| Formula | Space group | System | Theory | Remark | E_form [eV atom⁻¹] | experiment |
|---|---|---|---|---|---|---|
| Si6GeCSn4 | P-4m2 | 1 + 1 superlattice | PET-OMAD-S (machine-learned potential) | - | 0.3 | - |
| Ni2SeS | P-6m2 | 3 + 3 superlattice | PET-OMat-S (machine-learned potential) | - | -0.2 | - |
| PtSSe | - | sheet | PBE | doubtful: it includes the strain energy of another functional's geometry | -0.4 | - |
| chalcopyrite silver aluminum telluride | - | - | PBEsol | doubtful: it includes the strain energy of another functional's geometry | -0.3 | - |
| Ti₂Ni₂SiGe | R3m | 1 + 1 superlattice | PET-OMat-S (machine-learned potential) | - | -0.7 | - |
| ZrSnSe₂S₂ | Cmm2 | 2 + 2 superlattice | PBE | doubtful: it includes the strain energy of another functional's geometry | -0.7 | - |
| NaBiTeSe | P3m1 | 2 + 2 superlattice | PET-MAD-S 1.6+D3(BJ) (machine-learned potential) | - | -0.5 | - |
| BiSbSTe₂ | - | nanosheet | LDA | doubtful: it includes the strain energy of another functional's geometry | -0.1 | - |
| In₂NAs | P3m1 | - | LDA | - | 0.0 | - |
| TiNbCo₂Pt₂Al₂ | Pmmm | 1 + 1 superlattice | LDA | doubtful: it includes the strain energy of another functional's geometry | -0.5 | - |
| Pt₃Pb₂TeS | R3m | - | PBE | - | -0.3 | - |
| CsSnIClBr | Pmmm | 3 + 3 superlattice | PBEsol | - | -1.3 | - |
| Ag4CoCuSn2 | Pm | 1 + 1 superlattice | LDA | doubtful: it includes the strain energy of another functional's geometry | 0.1 | - |
| VSnSe₂S₂ | P3m1 | 2 + 2 superlattice | PBE | doubtful: it includes the strain energy of another functional's geometry | -0.5 | - |
| ordered AlSb₀.₅As₀.₅ | P4̄m2 | 2 + 2 superlattice | PBE | - | -0.3 | - |
| ordered In₀.₅Ga₀.₅S | - | nanosheet | PET-OMat-S+D3(BJ) (machine-learned potential) | - | -0.6 | - |
| InGaAl₂AsP₂Sb | Pm | 2 + 2 superlattice | PBEsol | - | -0.3 | - |
| HgZnSeS | R3m | 1 + 1 superlattice | LDA | - | -0.5 | - |
| RuSi₂ | Fm3̄m | - | PBEsol | - | -0.3 | RuSi2 (phase not stated): formation enthalpy -16 kcal/mol (298 K) |
| WMoP2SbAs | Pm | 2 + 2 superlattice | MACE-MPA-0 (machine-learned potential) | - | -0.1 | - |
| AlFeCo₂ | P4/mmm | - | LDA | doubtful: it includes the strain energy of another functional's geometry | -0.3 | AlFeCo2 (alloy, Pm-3m): formation enthalpy -0.2332 eV/atom (298 K, high-temperature direct synthesis calorimetry) |
| Th₂Sn₃Bi₃ | R3̄m | 2 + 2 superlattice | LDA | doubtful: it includes the strain energy of another functional's geometry | -0.4 | - |
| D019 Ti3Ga | P63/mmc | - | PBEsol | - | -0.4 | - |
| Sr₂CuO₂Br | R3̄m | - | MACE-MPA-0+D3(BJ) (machine-learned potential) | - | -2.3 | - |